Calculated properties

Co2TaP2 [P-3m1] / PET-OMat-S (machine-learned potential) / energy of formation: -0.7 eV/atom
Nb3Se [Pm-3n] / HSE06 / bulk modulus: 181 GPa
Sn2Rh [Fm-3m] / M06-SX / density of states within about 0.2 eV of the Fermi level: 0.277 states/eV per atom / mean Fermi velocity: 11.33 10⁵ m/s
PbIn2CaI3Br3 [P1] / r2SCAN / volume: 41 Å³/atom
Co4NbTaB4 [Cmmm] / LDA / volume: 9 Å³/atom
Cu2Ga3 [P-3m1], on the lattice of Cu2Al3 / r2SCAN / mean distance to the nearest neighbour: 2.453 Å / mean distance from the Ga site to its first shell of neighbours: 2.670 Å
HfMgLi2Se4 [P2/m] / r2SCAN / lowest optical phonon at the zone centre (negative if imaginary): 60.07 cm⁻¹
NiMo3 [Pm-3n] / r2SCAN / highest zone-centre vibration of the computed cell: 286.0 cm⁻¹ / Poisson's ratio (Hill average): 0.311 / longitudinal speed of sound in a polycrystal: 6.442 km/s / transverse speed of sound in a polycrystal: 3.370 km/s / elastic Debye temperature: 462.2 K
BeMg3Se4 [P-43m] / PET-OMAD-S (machine-learned potential) / transverse speed of sound in a polycrystal: 2.420 km/s / elastic Debye temperature: 281.7 K
Mo4Ag [I4/m] / HISS / density of states within about 0.2 eV of the Fermi level: 0.738 states/eV per atom
GeO2 [I4_1/amd] / r2SCAN / shear modulus (Hill average): 98.53 GPa / Young's modulus (Hill average): 254.0 GPa / elastic constant C11: 388.4 GPa / elastic constant C12: 93.23 GPa / elastic constant C13: 141.0 GPa; vs measured: GeO2 (amorphous): shear modulus = 18 GPa; GeO2 (amorphous, vitreous): Young's modulus = 45 GPa (77 K)
Zr2MgAl [Cmmm] / PBEsol+SOC (remark: doubtful: it includes the strain energy of another functional's geometry) / energy of formation: -0.2 eV/atom
WSnCu6SeS7 [R3m] / HSE06 / calculated band gap: 1.7 eV
Ir5Ta3 [Amm2] / HSE06 / density of states within about 0.2 eV of the Fermi level: 0.350 states/eV per atom
Rh2Cr [C2/m] / HISS / density of states within about 0.4 eV of the Fermi level: 0.404 states/eV per atom / spin polarisation near the Fermi level: -32.98 % / largest spin moment on one atom: 3.872 μB
In3Hg2Ag3Te8 [P-4] / SevenNet-l3i5 (machine-learned potential) / volume: 36 Å³/atom
InB3N4 [Cm] / r2SCAN / mean electron mass: 0.39 m_e
ZnNb2Zr2 [I4/mmm] / SCAN / volume: 19 Å³/atom
Ge2SSe2Te [P3m1], on the lattice of Pt2SSe2Te / r2SCAN+rVV10 (remark: without LO-TO splitting) / top optical phonon: 282 cm-1
CdAg2SiS4 [Pmn2_1], +1.6% biaxial strain in the (010) plane, other dimensions held / PBEsol / energy relative to the unstrained cell: 4.853 meV/atom / mean in-plane stress, positive in tension: 2.192 GPa
Hf2TiAu9 [P-3m1] / MACE-MPA-0 (machine-learned potential) / transverse speed of sound in a polycrystal: 1.143 km/s / elastic Debye temperature: 146.5 K
CsKCdO2 [C2/m] / r2SCAN / mean distance from the K site to its 4 nearest neighbours: 2.659 Å
zinc-blende ZnSe [F-43m], -1.5% uniaxial strain along [111] / HSE06 / calculated smallest direct gap: 2.393 eV; vs measured: unstrained ZnSe (F-43m): band gap = 2.67 eV (300 K, direct)
Al2GaAs3 [P3m1], -2% biaxial strain in the (10-10) plane / PBEsol / energy relative to the unstrained cell: 8.641 meV/atom / mean in-plane stress, positive in tension: -3.022 GPa
MgPt2Ni [Cmmm], +4.5% shear strain between [010] and [100] / PBEsol+DMFT / largest lasting moment of a d shell in the paramagnet: 0.328 μB / largest instantaneous moment of a d shell: 1.051 μB / mass enhancement of the quasiparticles: 1.679
Mo3AsP2 [P-6m2] / HSE06 / elastic constant C33: 515.7 GPa / elastic constant C44: 186.3 GPa / Poisson's ratio (Hill average): 0.242 / longitudinal speed of sound in a polycrystal: 7.351 km/s / transverse speed of sound in a polycrystal: 4.290 km/s / elastic Debye temperature: 579.5 K
Cd2MgO3 [P-3m1], -0.75% biaxial strain in the (0001) plane / PBEsol (remark: without LO-TO splitting) / top optical phonon: 503 cm-1
B31 NiSi, -2% uniaxial strain along [100] / r2SCAN / volume: 12 Å³/atom; vs measured: unstrained NiSi (Pnma): volume = 12.15 Å³/atom (diffraction)
ordered Ga0.4Al0.6N [R3m], at 4 GPa / PBEsol (remark: without LO-TO splitting) / top optical phonon: 843 cm-1
zinc-blende MgSe, at 0.5 GPa / PET-OMAD-S (machine-learned potential) / shear modulus (Hill average): 11.18 GPa / Young's modulus (Hill average): 31.05 GPa / elastic constant C11: 54.44 GPa / elastic constant C12: 42.62 GPa / elastic constant C44: 17.10 GPa / Poisson's ratio (Hill average): 0.389
Sc2HfO5 [C2/c], on the lattice of Lu2HfO5 / r2SCAN+D3(BJ)-ATM / mean electronic relative permittivity: 4.250 / long-wavelength refractive index (mean over directions): 2.062
Rh2WMg [P4/mmm], +1.5% biaxial strain in the (100) plane / PET-OMAD-S (machine-learned potential) / volume: 15 Å³/atom